DFT results

Compound  Symmetry  Theory  Remark  V/N [A^3/atom]  measured
MnOF2  P21/c  SevenNet-0 (machine-learned potential)  -  14.3  -
Ca2Ag3AuSi2S8  P2  r²SCAN  -  21.6  -
KRb2OCl  Cmcm  r2SCAN+D4  -  28.7  -
high-pressure orthorhombic iron tetraphosphide  -  PET-OMat-S (machine-learned potential)  -  14.2  volume = 14.13 Å³/atom (diffraction)
V2Ta3Si  Cmmm  r²SCAN  -  15.6  -
YGaCO  C2/m  r²SCAN  -  13.7  -
Sn4Au2Pd  C2/m  r²SCAN  -  23.0  -
PdPtTe3S  P3m1  rVV10  -  24.1  -
Cu2Y2Mg  P4/mbm  r2SCAN+SOC  -  21.5  volume = 21.76 Å³/atom (diffraction)
ZrSeTe  P63mc  r2SCAN+D3(BJ)  -  28.9  -
Al3PAs2  P63mc  HSE  -  22.1  -
AlIrTa  P-62m  r²SCAN  -  15.5  -
BiAg8Ca2Sb  P-4m2  r²SCAN  -  21.2  -
TiMoAl2  Imm2  r2SCAN+D3(BJ)-ATM  -  15.3  -
ZnPSeS2  C2/m  rVV10  -  21.8  -
rhombohedral chromium trichloride  R-3  r2SCAN+rVV10  -  21.9  CrCl3 (P3212): volume = 22.60 Å³/atom (diffraction)
PtIrBa6  R-3  GGA-PBEsol  -  45.4  -
Sc2AsS  R-3m  r2SCAN+D3(BJ)-ATM  -  18.9  -
W2SrBaO8  I-4m2  GGA-PBEsol  -  17.8  -
InY3Mg2  P4/mmm  GGA-PBEsol  -  26.2  -
Mn2HfWO8  Cmmm  r2SCAN+rVV10  not the ground state  11.3  -
Ca2SrBaTe8  P422  MS0  -  34.6  -
PdSrP  P213  r²SCAN  -  22.1  -
V2S3  R-3c  GGA-PBEsol  -  15.0  -